First-principles data

[G0W0@HSE06] NbLi4O5 (C2/c): G0W0/HSE06 lowest spin-allowed direct bandgap = 4.00 eV, energy separation between spin-up and spin-down conduction band minima from one-shot GW on HSE06 = 2.82 eV, E_g (G0W0/HSE06) = 4.00 eV, VBM spin splitting (G0W0, HSE06 starting point) = 0.00 eV
[G0W0@HSE06] Ti8O13 (R-3): G0W0/HSE06 lowest spin-allowed direct bandgap = 2.02 eV, energy separation between spin-up and spin-down conduction band minima from one-shot GW on HSE06 = 0.00 eV, E_g (G0W0/HSE06) = 2.02 eV, VBM spin splitting (G0W0, HSE06 starting point) = 0.00 eV
[G0W0@HSE06] Ni(SCN)2 (C2/m): G0W0/HSE06 lowest spin-allowed direct bandgap = 4.20 eV, energy separation between spin-up and spin-down conduction band minima from one-shot GW on HSE06 = 0.00 eV, E_g (G0W0/HSE06) = 3.98 eV, VBM spin splitting (G0W0, HSE06 starting point) = 0.00 eV [expt.: band gap 2.5 eV (powder, diffuse reflectance)]
[G0W0@HSE06] V2NbO6 (P1): G0W0/HSE06 lowest spin-allowed direct bandgap = 2.65 eV, energy separation between spin-up and spin-down conduction band minima from one-shot GW on HSE06 = 0.00 eV, E_g (G0W0/HSE06) = 2.61 eV, VBM spin splitting (G0W0, HSE06 starting point) = 0.00 eV